{"compound": "TiO2", "space_group": "P3121", "method": "DFT (PBE)", "average volume per atom [Å3/atom]": 20.2, "expt.": "TiO2 (P42/mnm): volume = 10.41 Å³/atom (diffraction)"}
{"compound": "NbW2MoS8", "space_group": "Pmm2", "method": "PBE+D3(BJ)", "a-axis lattice constant [Å]": 3.191, "lattice constant b [Å]": 11.96, "c [Å]": 5.532, "mass density [g cm⁻³]": 6.393, "⟨d_NN⟩ [Å]": 2.410}